Computed values

* (110)-oriented tetragonal tantalum arsenide Ta5As4 surface in I4/m, no. 87, 6.9 Å film: r²SCAN work function 3.93 eV
* (100)-oriented tetragonal barium germanide Ba3Ge2 surface in P43212, no. 96, 12.5 Å film: GGA-PBEsol work function 2.49 eV
* VOBr, Cl substitutional on O in a sheet, 25% Cl: GGA-PBE (remark: doubtful) work function 4.89 eV
* CuAuSn intermetallic, (001) thin film, about 13 Å thick, with In for the outermost Sn: AM05 work function 4.09 eV
* HfTiN in Pmn21, (100) surface, 4.7 Å film: PW91 work function 2.99 eV
* VMoC in I-4m2, (100) surface, 4.2 Å film: r²SCAN work function 4.14 eV
* hafnium sulfide HfS2, I substitutional on S in a sheet, 1 in 24: GGA-PBEsol (remark: doubtful) work function 5.00 eV
* (100)-oriented tetragonal lanthanum copper silicide LaCu2Si2 surface in I4/mmm, no. 139, 4.1 Å film: rSCAN work function 3.84 eV
* (110)-oriented tetragonal tungsten molybdenum silicide WMoSi4 surface in P4/mmm, no. 123, 9.1 Å film: GGA-PBEsol work function 4.39 eV
* AuSn2 in Pbca, (100) surface, 3.5 Å film: r²SCAN work function 4.54 eV
* niobium oxide NbO2, neutral missing O atom in a sheet, under +1% of biaxial strain in its plane, 36-atom cell: r²SCAN (remark: doubtful) work function 6.47 eV
* graphite (C) in P63/mmc, sheet, 1 layer: r²SCAN (remark: doubtful) work function 4.32 eV [observed: C (graphene monolayer, P63/mmc): work function = 4.4 eV (monolayer, UPS)]
* NbWCN in P3m1, (11-20) surface, 7.4 Å film: GGA-PBE work function 4.32 eV
* (010)-oriented orthorhombic molybdenum germanide MoGe2 surface in Pnma, no. 62, 6.9 Å film: r²SCAN work function 4.59 eV
* ZrTiSe4 in P2/m, sheet, 2 layers: DFT-LDA work function 5.63 eV
* Ta in Im-3m, (110) surface, 11.6 Å film: GGA-PBEsol work function 4.84 eV [observed: work function = 4.8 eV (bcc, (110) face)]
* Ni in Fm-3m, (001) surface, 6.9 Å film: DFT-LDA work function 5.08 eV [observed: work function = 5.22 eV ((001) face)]
* In2SbBi in P21/m, (010) surface, 4.8 Å film: DFT-LDA work function 4.42 eV
* (110)-oriented tetragonal hafnium tantalum carbide HfTa2C3 surface in I4/mmm, no. 139, 9.0 Å film: GGA-PBE work function 3.36 eV
* cubic PtAg3 intermetallic in Pm-3m, no. 221, (111) surface plane, 6.9 Å film: GGA-PBEsol work function 5.04 eV
* Cu2Sb-type MnAlGe in P4/nmm, (100) surface, 7.7 Å film: r²SCAN (remark: doubtful) work function 4.67 eV
* TaPbS2 in P63/mmc, (11-20) surface, 6.6 Å film: DFT-LDA work function 4.35 eV
* BaScGeSi, (010) thin film, about 8 Å thick (on the ordered crystal's own axes): revPBE work function 2.47 eV
* Ta2NbVTeSe7, sheet: GGA-PBEsol (remark: doubtful) work function 4.90 eV